With DFT-HSE06, we obtain for LiAg₄F₅ [I4, tetragonal] a calculated band gap of 1.58 eV.

With DFT-r2SCAN, we obtain for Sc2S3 [R-3c] a density of 2.92 g cm⁻³, an energy above the convex hull of competing phases of 37 meV per atom and a cohesive energy of the solid of 5.54 eV atom⁻¹. When Sc2S3 (Fddd) is measured, the density is 2.91 g/cm³ and the cohesive energy is 5.71 eV per atom (heats of formation).

With DFT-r2SCAN, we obtain for Sr₂CdTeO₆ [C2/m, monoclinic] a shear elastic modulus of 39 GPa and a Young's modulus E of 107 GPa.

Calculations on Zn₃In₂O₆ (001) [P1, triclinic] with DFT-r2SCAN yield a γ_surf of 0.42 J m⁻².

Calculations on Cs₂PaSe₃ [Cmcm, orthorhombic] with DFT-r2SCAN yield a heat of formation of -1.59 eV atom⁻¹.

With r2SCAN with independent particles and G0W0's gap, at 589 nm, we obtain for Mg3WN4 [Pmn21] (gap: G0W0, wavelength: 589, thickness: 500) a refractive index at 589 nm (for photon energies below the direct gap) of 2.19 and an optical birefringence at λ = 589 nm (provided ħω is below the direct bandgap) of 0.032.

Calculations on Ti₆GaC₃ [P2₁/m, monoclinic] with DFT-r2SCAN yield a bulk modulus B_0 of 154 GPa.

Calculations on CdGaSbS [R3m] with DFT-r2SCAN yield a volume of 27.2 Å^3/atom.

With AFQMC on the volume (with the RPA's size correction), we obtain for sodium hexafluorophosphate [Fm3̄m, cubic] a volume from auxiliary-field quantum Monte Carlo of 14.45 Å^3/atom and an auxiliary-field quantum Monte Carlo correction to the volume of 1.2 %. When it is measured, the volume is 13.79 Å³/atom (diffraction).

Calculations on Y₂Te₅O₁₃ [P1̄, triclinic] with r2SCAN+U yield a bulk modulus B_0 of 38 GPa.

With diffusion Monte Carlo on cohesion (with LDA's fixed nodes), we obtain for BeSeO4 [I-4] a DMC atomization energy per atom of 4.30 eV atom⁻¹.

Calculations on ZrSn₂Se₄ [Pbam, orthorhombic] with r2SCANh yield a heat of formation of -0.94 eV atom⁻¹.

With DFT-r2SCAN, we obtain for K₂PbIn₂O₆ [C2/m, monoclinic] a shear elastic modulus of 39 GPa and a Young's modulus E of 100 GPa.

With DFT-HSE06, we obtain for holmium orthoferrite [Pnma, orthorhombic] (remark: 4f levels left out) a calculated minimum direct band gap of 3.63 eV. In experiments on HoFeO3 (Pnma), the optical gap is 2.07 eV (taking the gap as direct, at room temperature, from a Tauc plot of absorbance, on a polycrystal).

With DFT-r2SCAN, we obtain for FeCoB₂ [Pmc2₁, orthorhombic] (remark: the magnetic order is undecided) a maximum local moment m_max of 1.76 Bohr magnetons, a volume magnetization μ_0M of 0.00 T, an absolute value of the spin polarization at E_F of 0.00 % and an energy of the lowest non-ferromagnetic order relative to the ferromagnetic state of -3 meV per magnetic atom.

With DFT-r2SCAN, we obtain for Fe₂NiB (011) [Pnma, orthorhombic] a work function Φ of 4.65 eV.

With DFT-r2SCAN, we obtain for Hf₄C₃ [R3̄m, rhombohedral] a heat of formation of -0.95 eV atom⁻¹.

With DFT-HSE06, we obtain for wurtzite lithium chloride a calculated minimum direct band gap of 7.41 eV. Experiment gives LiCl (rock-salt, Fm-3m) a band gap of 9.5 eV (approximate).

Calculations on C15 ZrW₂ with DFT-r2SCAN yield a bulk modulus B_0 of 222 GPa.

Calculations on Fe₅Ga₂Si [C2/m, monoclinic] (double counting: fixed, bands: r2scan, kelvin: 600) with r2SCAN+DMFT at 600 K with a fixed double counting, paramagnetic yield an energy gap from paramagnetic DMFT of 0.0 eV, a largest persistent on-site moment along one axis in the paramagnetic DMFT solution of 2.08 Bohr magnetons and a maximum root-mean-square z component of the instantaneous local moment in DMFT of 2.48 Bohr magnetons.

With DFT-r2SCAN, we obtain for Sr₃ZnAs₂O₉ (011̄2) [P3̄m1, trigonal] a γ_surf of 0.44 J m⁻².

Calculations on Ge2TeSe [R-3m] with DFT-HSE06 yield a calculated band gap of 0.53 eV.

With AFQMC on cohesion (against r2SCAN+rVV10), we obtain for LiAlSnS₄ [I4̄, tetragonal] an AFQMC correction to the cohesive energy of -0.02 eV atom⁻¹.

With DFT-r2SCAN, we obtain for Sr₂Ca(PO₄)₂ [R3̄m, rhombohedral] a calculated band gap of 6.36 eV.

Calculations on silver aluminate [P6₃/mmc, hexagonal] with DFT-HSE06 yield a calculated band gap of 2.88 eV. In the lab, AgAlO2 (β, cristobalite type) shows a band gap of 2.83 eV.

With DFT-r2SCAN, we obtain for B33 HfNi (NM calculation) a calculated band gap of 0.00 eV.

With DFT-r2SCAN, we obtain for SnMoO₂ [C2/m, monoclinic] a bulk modulus B_0 of 110 GPa.

With r2SCAN+DMFT at 600 K, we obtain for Ba₂Ta₅O₉ [P4/mmm, tetragonal] a DMFT magnetic-ion character of the band-edge states (lesser of the two edge values, 0 if there is no gap or a broad band defines it) of 0.00 %.

With rev-vdW-DF2, we obtain for AlGeSe₃ [R3̄, rhombohedral] a magnetic moment per atom of 0.00 Bohr magnetons per atom.

With DFT-r2SCAN, we obtain for CaZrMn₄Si₄ [P4/mmm, tetragonal] a heat of formation of -0.51 eV atom⁻¹.

With DFT-r2SCAN, we obtain for MnAlB (112) [C2/m, monoclinic] a γ_surf of 1.65 J m⁻².

With DFT-r2SCAN, we obtain for BaMn₂O₃ [Immm, orthorhombic] a heat of formation of -2.21 eV atom⁻¹.